Simulation summary

Sc₃InAl₂N₆ (space group Amm2); HSE; computed smallest direct gap 2.459 eV
h-BN; GFN1-xTB (tight binding) (remark: without LO-TO splitting); highest zone-center phonon 1255 cm⁻¹; vs experiment: highest zone-centre phonon = 1367 cm⁻¹ (hexagonal, AA' stacking, infrared spectroscopy)
TaVN2 (space group P3m1), at 4.5 GPa; GGA-PBEsol; density of states within about 0.2 eV of the Fermi level 0.397 states/eV per atom; mean Fermi velocity 2.650 10⁵ m/s
AgCuCl₂ (space group P3m1), +2.4% equibiaxial strain in (0001); MACE-MPA-0+D3(BJ) (machine-learned potential); volume 22.4 Å³ per atom
ZrMo₃Se₃Te₅ (space group Pm), (001) in-plane biaxial strain of +2.25%, no out-of-plane cell relaxation; PBE+D3(BJ); density of states within about 0.4 eV of the Fermi level 0.507 states/eV per atom; energy relative to the unstrained cell 10.24 meV/atom; mean in-plane stress, positive in tension 3.075 GPa
ordered CuIn₀.₅Ga₀.₅S₂ (space group I4̄); GGA-PBEsol; computed band gap 0.37 eV
ordered HgTe₀.₂₅Se₀.₅S₀.₂₅ (space group P4̄2m); GGA-PBEsol; lowest optical phonon at the zone centre (negative if imaginary) 12.39 cm⁻¹
Ti₃Nb₃Al₂C₄ (space group P3̄m1); SevenNet-l3i5 (machine-learned potential); elastic constant C44 76.24 GPa